Computed values

PBE run on tetragonal TaVC2 (P4/mmm), (110) face, 8.7 Å thick finished: work function = 3.83 eV
r2SCAN run on cubic Sn4Ge3C (P-43m) finished: ΔEf = 0.35 eV per atom
Stillinger-Weber (force field) run on rhombohedral Zn5CdS2Se4 (R3) finished: Debye temperature (elastic) = 307.6 K
LDA run on cubic PbF2, Na at the Pb position, 1-in-8 replacement (remark: doubtful: it includes the strain energy of another functional's geometry) finished: ΔE_sub = 0.79 eV
GFN1-xTB (tight binding) run on triclinic SnGeSi22 (P1) finished: empirical-model Hv = 6.730 GPa, isotropic aggregate VP = 7.546 km/s, transverse sound velocity vt of the polycrystalline aggregate = 4.221 km/s, Debye temperature (elastic) = 496.4 K
r2SCAN run on ZnCd3O4 (P-43m) finished: computed Eg = 0.20 eV [lab value: ZnCd3O4 (alloy, Fm-3m): optical gap 2.8 eV]
PBEsol run on hexagonal ordered Ta0.5Nb0.5P (P-6m2), Ti at the Ta position, 1-in-9 replacement finished: average DOS within approximately ±0.4 eV of the Fermi level = 0.295 states/eV per atom
MACE-MPA-0 (machine-learned potential) run on TaVP2 (Imm2), (100) surface, 6.4 Å film finished: γ_surf = 2.27 J/m2
PBE run on tetragonal ordered Sc0.5Ga0.25Al0.25N (P4/mmm) (remark: doubtful: it includes the strain energy of another functional's geometry) finished: ΔEf = -1.12 eV per atom
PET-OMAD-S (machine-learned potential) run on orthorhombic CaSi2 (Fddd) finished: V/N = 19.9 Å^3/atom [lab value: CaSi2 (P-3m1): volume 22.25 Å³/atom (diffraction)]
r2SCAN run on monoclinic ordered W0.75Mo0.25Si2 (C2/m) finished: length of lattice vector a = 9.032 Å, unit cell dimension b = 9.077 Å, lattice constant c = 4.515 Å
LDA run on η2-AlCu, Ga at the Al position (next to 3 Al and 8 Cu), with 6.67% gallium finished: length of lattice vector a = 11.86 Å, unit cell dimension b = 4.020 Å, lattice constant c = 6.786 Å, mean distance between the dopant and its 11 nearest neighbours = 2.643 Å, atomic volume change ΔΩ/Ω0 = -0.034 %